Simulation summary

Heusler MnFe2Al by PBEsol (remark: not the ground state) → avg. Fermi velocity vF 1.183 10⁵ m/s, G_VRH 140.7 GPa, VRH-averaged elastic modulus E 348.7 GPa, C11 350.9 GPa, C12 158.6 GPa, C44 181.6 GPa
K2NiF4-type Sr2ZrO4, +2.4% biaxial strain in the (001) plane, other dimensions held by PBE (remark: doubtful) → CBM effective mass 0.57 m₀
Mn3Ni2AgP3 [Amm2, No. 38], +1.6% biaxial strain in the (001) plane by PBEsol → longest center-to-vertex distance in the Ag coordination polyhedron 2.784 Å, (001) out-of-plane strain -1.727 %
GaAlNAs [P3m1, No. 156], -1% biaxial strain in the (0001) plane by PBE → volume per atom 16.5 Å^3/atom
Sr2TiSnO6 [I4/m], +1.6% uniaxial strain along [001] by rigid-ion Morse (force field) (remark: doubtful) → strain energy 1.880 meV per atom, longitudinal stress in uniaxial tension (+) or compression (−) 2.861 GPa
GeSi3 [P-4m2, No. 115] by AM05 → bulk modulus K 84 GPa
W5MoN6 [P-6m2, No. 187], at 10 GPa by LDA → volume per atom 9.7 Å^3/atom
SnGeSeTe [R3m, No. 160], -0.5% biaxial strain in the (11-20) plane by LDA → hole effective mass (harmonic mean over directions) 0.174 m₀
YGaAlN3 [Imm2, No. 44], on the lattice of InGaAlN3 by revPBE → CBM effective mass 0.20 m₀
InY2AlN4 [P3m1, No. 156] by rSCAN (remark: doubtful: it includes the strain energy of another functional's geometry) → formation energy per atom -1.14 eV/atom
Hg3SSe2 [P-3m1, No. 164] by PET-MAD-S 1.6 (machine-learned potential) → formation energy per atom -0.10 eV/atom
GaAlN2 [P3m1, No. 156], +1.5% biaxial strain in the (0001) plane by PBE → strain energy 6.316 meV per atom, mean in-plane normal stress in the tension-positive convention 6.004 GPa
InGa2ScN4 [P3m1], +0.5% uniaxial strain along [0001] by HSEsol → calculated smallest direct gap 2.189 eV
zirconium germanate [I-4m2, No. 119] by SevenNet-0 (machine-learned potential) (remark: without LO-TO splitting) → maximum zone-center phonon frequency (no LO-TO splitting) 685 cm^-1; vs experiment: ZrGeO4 (I41/a): highest zone-centre phonon = 802 cm⁻¹ (powder, Raman spectroscopy)
Sc3Al2N5 [R-3m, No. 166], -1.5% biaxial strain in the (0001) plane by PBE → volume per atom 10.0 Å^3/atom
zinc blende aluminum nitride by PBEsol → D_calc 3.248 g/cm3, average nearest-neighbor distance ⟨dNN⟩ 1.895 Å, lattice parameter a 4.376 Å, avg. NN distance at the Al site (4 neighbors) 1.895 Å; vs experiment: a = 4.38 Å (zincblende, metastable polytype); AlN (wurtzite, P63mc): density = 3.26 g/cm³ (300 K)
Hg2SeTe [P-4m2], on the lattice of Cd2SeTe by PBE → min. optical phonon freq. at Γ (imag. as negative) 12.47 cm^-1
Mg3CdZn2Se6 [P3m1, No. 156], +2.25% shear strain between [1-100] and [0001] by PBE (remark: doubtful) → ⟨ε∞⟩ 5.950, mean long-wavelength refractive index 2.439
Ge3Si5 [Cm, No. 8], +3% uniaxial strain along [100], other dimensions held by PBEsol (remark: doubtful: the gap is so narrow that the bands may be inverted) → CBM effective mass 0.25 m₀
GaAl2AsSb2 [P3m1, No. 156] by PBE → lattice parameter a 4.285 Å, c-axis lattice parameter 10.49 Å, D_calc 4.401 g/cm3, average nearest-neighbor distance ⟨dNN⟩ 2.586 Å
B2NP [Cm, No. 8], +1.5% biaxial strain in the (001) plane, other dimensions held by HSE06@PBE → calculated smallest direct gap 1.975 eV
niobium nitride [I4_1md, No. 109] by SevenNet-0 (machine-learned potential) → volume per atom 11.1 Å^3/atom; vs experiment: NbN (Fm-3m): volume = 10.50 Å³/atom (diffraction)
HfSnSe4 [R-3m], at 6 GPa by LAK → volume per atom 22.4 Å^3/atom
titanium dioxide-II [Pbcn, No. 60], +2.4% biaxial strain in the (010) plane by Buckingham (force field) → strain energy 13.25 meV per atom, mean in-plane normal stress in the tension-positive convention 8.683 GPa